Computed values

According to HSE06, La2TiN3H in Immm has a calculated least direct gap of 0.88 eV, a calculated band gap with spin-orbit coupling of 0.87 eV and a calculated least direct gap with spin-orbit coupling of 0.87 eV. According to r2SCAN, Na4Zn2GeSi in Amm2 has a mean Bader charge (Na) of 0.80 e, a mean Bader charge (Zn) of -0.26 e, a mean Bader charge (Ge) of -1.38 e and a mean Bader charge (Si) of -1.29 e. At the r²SCAN+rVV10 shifted to the HSE06 gap level, alpha-hafnium nitride iodide shows a refractive index at 589 nm (along a) of 2.72, a refractive index at 589 nm (along b) of 2.44 and a refractive index at 589 nm (along c) of 2.37. At the r2SCAN level, Na6BaO4 in P42/nmc shows a mean Bader basin volume (Na) of 9.6 Å³, a mean Bader basin volume (Ba) of 29.6 Å³ and a mean Bader basin volume (O) of 23.4 Å³. At the r²SCAN+rVV10 level, NaMn2GaSe4 in Pmn2_1 shows an electrons per atom (filled shells, Mn 3d) of 5.3, a band centre from the valence band top (filled shells, Mn 3d) of -2.27 eV, an electrons per atom (filled shells, Ga 4s) of 1.0, a band centre from the valence band top (filled shells, Ga 4s) of -7.19 eV, an electrons per atom (filled shells, Ga 4p) of 1.7 and an electrons per atom (filled shells, Se 4p) of 4.9. According to r²SCAN+rVV10, Rb3Pu2TiSe6 in C2/m has a formation energy of -1.66 eV/atom. At the r²SCAN+U level, Sr3Fe2NbO9 in P-3m1 shows an elastic constant (C11) of 294 GPa, an elastic constant (C12) of 114 GPa, an elastic constant (C13) of 100 GPa, an elastic constant (C33) of 306 GPa, an elastic constant (C44) of 83.0 GPa and an elastic constant (C14) of 16.7 GPa. At the r2SCAN level, AgGa5Se8 in C2 shows a bulk modulus of 41 GPa. According to r2SCAN, VAl28 in I-43m has a mean Bader charge (V) of 0.61 e and a mean Bader charge (Al) of -0.02 e. At the r²SCAN+rVV10 level, C9H12O4 in P1 shows a mean Bader basin volume (C) of 7.9 Å³, a mean Bader basin volume (H) of 6.1 Å³ and a mean Bader basin volume (O) of 15.2 Å³. According to r²SCAN+rVV10, Sr3Au2Sb2 in C2/m has a states at the Fermi level per eV per atom of its element (Sr 4d) of 0.33, a states at the Fermi level per eV per atom of its element (Au 5d) of 0.062, a states at the Fermi level per eV per atom of its element (Sb 5s) of 0.034 and a states at the Fermi level per eV per atom of its element (Sb 5p) of 0.66. At the r²SCAN+rVV10 shifted to the HSE06 gap level, Cs3CaSn2Br9 in P-3m1 shows a refractive index at 589 nm (across c) of 2.18 and a refractive index at 589 nm (along c) of 2.17. At the r²SCAN+U level, Zn2VO4 in C2/m shows a quadrupole coupling size (V) of 4.59 MHz and a highest NQR line (V) of 0.943 MHz. At the r²SCAN+rVV10 level, C15H11ClLiN3O4 in P-1 shows a hole mass (at 12° from the normal to the ac plane) of 4.5 m_e and a hole mass (at 4° from [101]) of 9.1 m_e. At the r2SCAN level, LaNi2Zn in Pmmn shows a mean Bader charge (La) of 1.37 e, a mean Bader charge (Ni) of -0.61 e and a mean Bader charge (Zn) of -0.15 e. At the r²SCAN shifted to the HSE06 gap level, gadolinium disulfide in P2_1/c shows a refractive index at long wavelengths of 2.89, an electronic permittivity of 8.35, a refractive index at 589 nm of 3.28, a birefringence at long wavelengths of 0.415, a birefringence at 589 nm of 0.768 and an onset of direct absorption at 1 per μm of 2.30 eV. At the r²SCAN shifted to the HSE06 gap level, SrMgCr2O8 in P-3m1 shows an onset of direct absorption at 1 per μm of 4.16 eV, a calculated onset above band gap of 0.22 eV, an onset of direct absorption at 10 per μm of 4.20 eV, a direct absorption at 589 nm of 0.00 per μm and an efficiency of an ideal solar cell 0.5 μm thick by direct absorption of 0.0 %. At the HSE06 level, CsGdSe4 in P4/nbm shows a calculated band gap of 1.33 eV. At the r2SCAN level, Sc2Fe5GaB2 in P4/mbm shows a magnetisation of 0.75 T and a spin polarisation at Fermi level of -40 %. At the r²SCAN with spin–orbit coupling level, Y2Co3Ru in R-3m shows a magnetic anisotropy constant of -1.14 MJ/m³, a magnetic anisotropy energy of -0.17 meV per magnetic atom and a spin magnetisation of 0.53 T. According to r2SCAN, Mn2Co2NiPtAl2 in P-4m2 has a unscreened plasma energy of free electrons of 5.08 eV, a lowest plasmon of 16.85 eV, a sunlight absorbed by an opaque piece of 49 %, a daylight through a 10 nm film of 24 %, a width of hyperbolic range of 0.00 eV and a mean interband ε2 from 800 to 2500 nm of 9.3. At the r2SCAN level, Ba2Pt4In3 in Cmce shows an electrons per atom (filled shells, In 5p) of 2.2 and a band centre from the Fermi level (filled shells, In 5p) of -3.19 eV. At the r2SCAN level, Ni8Si2B in C2/m shows a mean Bader basin volume (Ni) of 10.6 Å³, a mean Bader basin volume (Si) of 10.1 Å³ and a mean Bader basin volume (B) of 7.4 Å³. At the HSE06 level, Zn2TaN3 in Cmc2_1 shows a calculated least direct gap of 3.57 eV, a calculated band gap with spin-orbit coupling of 3.48 eV and a calculated least direct gap with spin-orbit coupling of 3.55 eV. When Zn2TaN3 (alloy, P63mc) is measured, the band gap is 2.4 eV (film, UV-Vis absorption). According to HSE06, CsCuScS3 in Cmcm has a sizes of the largest moments within atomic spheres (Cu) of 0.46 μB and a sizes of the largest moments within atomic spheres (S) of 0.14 μB. At the r²SCAN+rVV10 level, Sr2SeCl2 in R-3m shows an electron mass (in the ab plane) of 0.54 m_e and an electron mass (along c) of 1.2 m_e. At the r²SCAN+rVV10 level, RbLaSe4 in P4/nbm shows an electron density of states mass of 2.3 m_e, an effective density of conduction states at 300 K of 8.5e+19 per cm³, a distance to the next conduction band of 0.24 eV, a hole mass of 0.61 m_e, a hole density of states mass of 1.3 m_e and an effective density of valence states at 300 K of 3.6e+19 per cm³. According to r²SCAN+rVV10, C11H7N5 in Cc has an elastic constant (C44) of 1.8 GPa, an elastic constant (C55) of 2.1 GPa, an elastic constant (C66) of 4.8 GPa, an elastic constant (C15) of 1.0 GPa, an elastic constant (C25) of 1.1 GPa and an elastic constant (C35) of 0.2 GPa. At the r2SCAN level, MgNi4Zn8 in I4/mmm shows a unscreened plasma energy of free electrons of 6.43 eV, a least unscreened plasma energy over polarisations of 4.85 eV, a lowest plasmon of 12.88 eV, a plasmonic quality −ε1/ε2 at 633 nm of 0.13, a sunlight absorbed by an opaque piece of 35 % and a daylight through a 10 nm film of 29 %. At the r2SCAN level, Mn2Rh3Sn in Cmmm shows an electrons per atom (filled shells, Mn 3d) of 5.5, a band centre from the Fermi level (filled shells, Mn 3d) of -2.73 eV, an electrons per atom (filled shells, Rh 4d) of 8.5, a band centre from the Fermi level (filled shells, Rh 4d) of -2.61 eV, an electrons per atom (filled shells, Sn 5s) of 1.3 and a band centre from the Fermi level (filled shells, Sn 5s) of -8.67 eV. According to r2SCAN, TaMnIrPt in Pmmm has a mean Bader basin volume (Ta) of 12.5 Å³, a mean Bader basin volume (Mn) of 10.4 Å³, a mean Bader basin volume (Ir) of 18.4 Å³ and a mean Bader basin volume (Pt) of 18.4 Å³. According to r²SCAN with spin–orbit coupling, Rb3CuS2 in R-3c has a valence spin splitting of 0.00 meV, a valence spin splitting coefficient α of 0.00 eV Å, a conduction spin splitting of 0.00 meV and a conduction spin splitting coefficient α of 0.00 eV Å.